Computed values

PBE0@PBE gives a 2D sheet of Bi<sub>5</sub>SbSeTe<sub>8</sub> (-0.75% uniaxial strain along a shortest lattice vector) a calculated bandgap of 1.8 eV. PBEsol predicts that PbTiO4 (Cmmm) (+1.2% biaxial strain in the (001) plane) has an electron band mass of 0.28 m_e. revPBE+D3(BJ) gives Cs<sub>4</sub>ZnPAs (R3m, rhombohedral) an electron band mass of 0.29 m_e. PBE gives AlAgCu<sub>2</sub> (P2/m, monoclinic) a DOS near E<sub>F</sub> (about ±0.2 eV) of 0.301 states/eV per atom and an average Fermi velocity of 9.242 10⁵ m/s. r2SCAN gives Sn<sub>4</sub>S<sub>5</sub>Se<sub>3</sub> (R3m, rhombohedral) (-1.5% uniaxial strain along [1-100]) a hole conductivity effective mass (directional harmonic mean) of 0.671 m_e, a strain energy of 1.360 meV per atom and a tension-positive uniaxial stress of -1.120 GPa. rev-vdW-DF2 predicts that PbBeS<sub>2</sub> (P3m1, trigonal) has a heat of formation of -0.7 eV/atom. PBEsol predicts that MnGa<sub>2</sub>Se<sub>4</sub> (I-42m, tetragonal) has a maximum local spin moment of 4.065 Bohr magnetons. Experiment gives MnGa2Se4 (I-4) an ordered moment of 4.8 μB (for Mn, neutron powder diffraction at 4.2 and 3 K). rev-vdW-DF2 predicts that Ti2Si3C3Sn2 (P3m1) has a DOS near E<sub>F</sub> (about ±0.2 eV) of 0.563 states/eV per atom, a spin polarization ratio near the Fermi energy of 14.24 % and a maximum local spin moment of 0.378 Bohr magnetons. r2SCAN+rVV10 predicts that Fe<sub>2</sub>Pt (R32, rhombohedral) (on the lattice of Ru2Pt) has a DOS near E<sub>F</sub> (about ±0.2 eV) of 1.009 states/eV per atom, a spin polarization ratio near the Fermi energy of -70.34 % and a maximum local spin moment of 3.138 Bohr magnetons. PBEsol predicts that TiSi<sub>2</sub>O<sub>6</sub> (C222, orthorhombic) has a heat of formation of -2.9 eV/atom. PBE gives TaMoC<sub>2</sub> (P-6m2, hexagonal) (at 3 GPa) a volume of 11 Å³ per atom. PBEsol predicts that eta-Cu<sub>2</sub>In has a DOS near E<sub>F</sub> (about ±0.2 eV) of 0.193 states/eV per atom.